DFT results

Task: estimate the optB86b-vdW result for HfZr2B6 (space group P6/mmm).
Answer: average DOS within approximately ±0.2 eV of the Fermi level 0.099 states/eV per atom

Task: estimate the MACE-MPA-0 (machine-learned potential) result for CsKRb2Ag4Te4 (space group I4mm) (remark: without LO-TO splitting).
Answer: top zone-centre optical mode 123 cm⁻¹

Task: estimate the BLYP result for IrRh2Ga3 (space group P4/mmm).
Answer: average DOS within approximately ±0.2 eV of the Fermi level 0.410 states/eV per atom

Task: estimate the HISS result for BaSi (barium monosilicide) (space group Cmcm).
Answer: computed band gap 0.00 eV

Task: estimate the PET-OMat-S (machine-learned potential) result for TiZn6Rh (space group Fm-3m).
Answer: Hill shear modulus 37.70 GPa, Hill-averaged Young's modulus 102.6 GPa, stiffness matrix element C11 149.9 GPa, stiffness matrix element C12 109.5 GPa, stiffness matrix element C44 57.16 GPa and VRH Poisson's ratio 0.361

Q: What does r2SCAN+rVV10 give for 1T-hafnium diselenide (+1.6% axial strain in the [1-100] direction)?
A: The computed band gap is 0.80 eV.
Measurements on unstrained HfSe2 (CdI2-type layered hexagonal, P-3m1) find a band gap of 1.22 eV (single crystal, 300 K, optical absorption).

Q: What does MACE-MPA-0 (machine-learned potential) give for SrPdP (space group P-6m2)?
A: The bulk elastic modulus is 76 GPa.

Task: estimate the HSE06 result for Be2Ge2P3Sb (space group C2) (using the Be2Ge2P3As cell parameters).
Answer: computed E_g^dir 1.275 eV

Q: What does PBEsol give for CdCN2 (cadmium cyanamide) (space group I-42d) (+1.5% biaxial strain in (100), no Poisson relaxation) (remark: without LO-TO splitting)?
A: The top zone-centre optical mode is 2039 cm⁻¹.

Task: estimate the r2SCAN result for Zn3Al (space group C2/m) (under biaxial strain of -1% in the (010) plane) (remark: without LO-TO splitting).
Answer: top zone-centre optical mode 300 cm⁻¹

Q: What does TM give for Al2BAs3 (space group Imm2) (under biaxial strain of -0.5% in the (100) plane)?
A: The computed E_g^dir is 1.042 eV.

Task: estimate the MACE-MPA-0 (machine-learned potential) result for SrCuSi (space group P4/nmm).
Answer: volume per atom 22.3 Å³ per atom

Q: What does PBEsol give for La2Sr2S3OCl2 (space group Pm)?
A: The heat of formation is -2.30 eV/atom.

Q: What does HSE12 give for Ba2SrMn2O8 (space group R-3m) (under biaxial strain of -0.75% in the (0001) plane)?
A: The max. atomic spin moment m_s is 1.662 μB, the strain-induced change in total energy is 0.717 meV/atom and the average of the two in-plane principal stresses (tension taken as positive) is -1.033 GPa.

Q: What does HISS give for AlB2-type chromium diboride (shear strain of +1.5% between the [1-100] and [11-20] directions)?
A: The average DOS within approximately ±0.2 eV of the Fermi level is 0.161 states/eV per atom, the electron spin polarization in an energy window around E_F is 3.11 %, the max. atomic spin moment m_s is 2.557 μB, the strain-induced change in total energy is 1.649 meV/atom and the shear component of the stress tensor is 4.430 GPa.
When unstrained CrB2 (hexagonal C32 (AlB2-type), P6/mmm) is measured, the ordered moment is 0.5 μB (single crystal, for Cr, neutron scattering).

Task: estimate the rVV10 result for 1T-titanium disulfide (shear strain of +3.6% between the [1-100] and [11-20] directions).
Answer: average DOS within approximately ±0.2 eV of the Fermi level 0.154 states/eV per atom, average Fermi velocity 2.520 10⁵ m/s, strain-induced change in total energy 4.165 meV/atom and shear component of the stress tensor 1.916 GPa

Q: What does optB88-vdW+U give for MgZn3S3Se (space group P3m1)?
A: The volume per atom is 21.0 Å³ per atom.

Task: estimate the WC result for Heusler-type trimanganese silicide (-1.2% axial strain in the [001] direction).
Answer: net magnetic moment μ 0.29 μB/atom

Task: estimate the BEEF-vdW result for Lu2NbVO8 (space group I-4).
Answer: volume per atom 12.2 Å³ per atom

Task: estimate the PBEsol result for Ta2Cu3IrAl2 (space group P4mm).
Answer: electron-phonon resistivity at 300 K 21.6 μΩ-cm

Task: estimate the r2SCAN result for TiNiCu (space group I4mm).
Answer: min. optical phonon freq. at Γ (imag. as negative) 193.3 cm⁻¹

Q: What does HSE06 give for Sr2SiO4 (strontium orthosilicate) (space group I4/mmm)?
A: The computed band gap is 5.78 eV.

Q: What does r2SCAN+rVV10 give for TaNi2B2 (space group I4/mmm) (using the HfNi2B2 cell parameters)?
A: The average DOS within approximately ±0.2 eV of the Fermi level is 0.608 states/eV per atom.

Q: What does PBEsol give for AuZrPO5 (space group C2/c)?
A: The min. optical phonon freq. at Γ (imag. as negative) is -159.0 cm⁻¹, the mean electronic dielectric constant ε_∞ is 4.393 and the orientationally averaged refractive index in the long-wavelength limit is 2.096.

Q: What does PBEsol give for Al3As2Bi (space group P3m1)?
A: The heat of formation is -0.19 eV/atom.

Q: What does PBEsol give for Cd6SeTe5 (space group P3m1)?
A: The volume per atom is 33.1 Å³ per atom.

Q: What does HSE06+D3(BJ) give for NaSbOCl4 (space group C2/m)?
A: The min. optical phonon freq. at Γ (imag. as negative) is 28.59 cm⁻¹.

Q: What does r2SCAN give for KRbSiF2Cl4 (space group Cm)?
A: The volumetric mass density is 2.562 g/cm3, the mean nearest-neighbour distance is 2.221 Å, the lattice parameter a is 11.27 Å, the unit-cell edge length b is 6.935 Å, the lattice parameter β (conventional cell) is 126.9 deg and the average distance d_avg from Rb to the 11 nearest atoms is 3.349 Å.

Q: What does PBEsol give for CsNaCd2Sb2 (space group P-3m1)?
A: The stiffness matrix element C33 is 29.00 GPa, the stiffness matrix element C44 is 13.55 GPa, the VRH Poisson's ratio is 0.251, the longitudinal sound velocity v_l (polycrystalline) is 2.941 km s⁻¹, the transverse elastic wave velocity in the polycrystal is 1.697 km s⁻¹ and the θ_D^el is 177.6 K.

Task: estimate the HSE06+BSE result for hexagonal La2O3 (space group P-3m1) (-1% uniaxial strain along [1-100]) (remark: doubtful).
Answer: E_b (lowest direct exciton) 0.487 eV and refractive index n at 589 nm with electron-hole interaction 2.207
In the lab, unstrained La2O3 (P-3m1) shows a refractive index of 2.03 (at 589 nm).

Task: estimate the SG4 result for YRu2GeAs (space group I4mm).
Answer: volume per atom 17.2 Å³ per atom

Task: estimate the PBEsol on HSE06 bands+SOC result for Sr2SbH (space group P4/nmm).
Answer: one-third of the trace of the electron mobility tensor at 300 K 67.02 cm2/V·s, basal-plane component of the electron mobility tensor at 300 K 59.03 cm2/V·s, electron mobility along the c axis at 300 K 82.99 cm2/V·s, directionally averaged hole mobility at 300 K 43.36 cm2/V·s, 300 K ab-plane hole mobility μ_h 46.77 cm2/V·s and hole drift mobility μ_p (∥ c, T = 300 K) 36.53 cm2/V·s